Calculated properties

Compound  Symmetry  Case  Theory  Result  experiment
Nb$_4$SiSb$_2$  I4/mcm  -  r2SCAN meta-GGA  width of the hyperbolic range of photon energy 0.00 eV; chroma C* 4; lightness L* 78; redness a* -2; yellowness b* 4; least plasma energy over polarisations 2.66 eV  -
YZr4C4O  I4/m  -  r2SCAN meta-GGA  density 6.42 g/cm³; energy above competing phases 50 meV/atom; cohesive energy 7.42 eV/atom; states at Fermi level 0.17 per eV per atom  -
OsSn$_3$KF$_3$  Pm$\bar{3}$m  -  r2SCAN+rVV10  formation energy -1.6 eV/atom  -
Sr$_2$RuC$_{18}$H$_{18}$Br$_6$  P$\bar{3}$  -  r2SCAN+rVV10  volume 12 Å³/atom  -
Bi$_2$RuSb$_2$I$_2$  Cm  -  HSE06 hybrid DFT  theoretical least direct gap 1.09 eV  -
W$_6$HfO$_{14}$  P3  temperature: 300, grain: 50  Boltzmann equation in PET-MAD, on a structure that the potential relaxed and DFT didn't  mean lattice thermal conductivity at 300 K by the Boltzmann equation in a learned potential 13.58 W/(m K); lattice thermal conductivity in its best direction at 300 K by the Boltzmann equation in a learned potential 15.53 W/(m K); lattice thermal conductivity in its worst direction at 300 K by the Boltzmann equation in a learned potential 12.60 W/(m K); ratio of the best direction's lattice thermal conductivity to the worst's at 300 K by the Boltzmann equation in a learned potential 1.23; mean lattice thermal conductivity with one isotope of each element at 300 K by the Boltzmann equation in a learned potential 13.67 W/(m K); mean width of the phonons, as a share of their frequency, at 300 K by the Boltzmann equation in a learned potential 0.75 %  -
RaSiO$_3$  Pnma  -  r2SCAN meta-GGA  formation energy -3.2 eV/atom  -
VTiO$_4$  C2/m  double counting: following, bands: r2scan, kelvin: 600, wavelength: 633  r2SCAN+DMFT at 600 K with no U on the anions  reflectance at 633 nm by DMFT 18 %; absorption coefficient at 633 nm by DMFT 5.0 per μm; photon energy at which an insulator's absorption reaches 5 per μm by DMFT 2.0 eV; solar absorptance of an insulator's 200 nm film by DMFT 56 %  -
BiLuTe$_3$(111) surface  Fddd  -  r2SCAN meta-GGA  ionization energy 5.6 eV  -
Ag$_2$Pd$_2$Lu  Cmmm  -  DFT (PBEsol)  volume 17 Å³/atom  -
Mn2HF3  P2/m  -  r2SCAN+U  density 3.76 g/cm³; energy above competing phases 28 meV/atom  -
SnCdAg$_4$  Amm2  -  r2SCAN meta-GGA  density 9.71 g/cm³; energy above competing phases 38 meV/atom; cohesive energy 2.63 eV/atom; states at Fermi level 0.29 per eV per atom  -
Bi$_2$OSe$_2$  P4/nmm  -  r2SCAN meta-GGA  volume 24 Å³/atom  -
nickel fluoride  Pbcn  -  hybrid HSE06, at 300 K with vibrations  volume at 300 K with vibrations by HSE06 11.23 Å³ per atom  NiF2 (P42/mnm): volume 11.11 Å³/atom (diffraction)
MnCoGa2  Pnma  double counting: fixed, bands: r2scan, kelvin: 600  r2SCAN+DMFT at 600 K with a fixed double counting  resistivity's change with a tenth of the assumed scattering rate 1 %; paramagnet's power factor at 600 K by DMFT 0.1 μW/(cm K²); paramagnet's electronic thermal conductivity at 600 K by DMFT 7.8 W/(m K)  -
Ni2GaO4  Pmma  (010) surface  r2SCAN meta-GGA  surface energy 1.5 J/m2  -
Pt5HgZn4  P4/mmm  (105) surface  r2SCAN meta-GGA  work function 5.0 eV  -
LiGe$_3$Te$_4$  Pm$\bar{3}$m  -  r2SCAN+rVV10  shear modulus 20 GPa; Young's modulus 54 GPa  -
Ba2Sn  P63/mmc  -  HSE06 hybrid DFT  formation energy -0.7 eV/atom  -
BaNa$_2$S$_2$(01$\bar{1}$3) surface  P$\bar{3}$m1  -  r2SCAN meta-GGA  surface energy 0.4 J/m2  -
In$_{14}$O$_{15}$  Cm  -  r2SCANh  theoretical band gap 2.0 eV  -
MnCr$_2$C$_3$  P$\bar{6}$2m  no spin  r2SCAN meta-GGA  shear modulus 267 GPa; Young's modulus 646 GPa  -
CaCuO2  Cmcm  -  an independent-particle absorption spectrum (r2SCAN+U+rVV10)  limiting solar efficiency of a film 30 nm thick 13.5 %  -
CdAsP  I2$_1$2$_1$2$_1$  temperature: 300  r2SCAN meta-GGA  lattice thermal conductivity in its best direction at 300 K by the Boltzmann equation in r2SCAN 5.59 W/(m K); mean lattice thermal conductivity with one isotope of each element at 300 K by the Boltzmann equation in r2SCAN 4.28 W/(m K); share of the heat-carrying phonons' scattering that is by four-phonon collisions at 300 K by the Boltzmann equation in r2SCAN 7.6 %; free path beyond which half of the heat is carried at 300 K by the Boltzmann equation in r2SCAN 72.4 nm; lattice thermal conductivity along a at 300 K by the Boltzmann equation in r2SCAN 3.83 W/(m K); lattice thermal conductivity along b at 300 K by the Boltzmann equation in r2SCAN 3.29 W/(m K)  -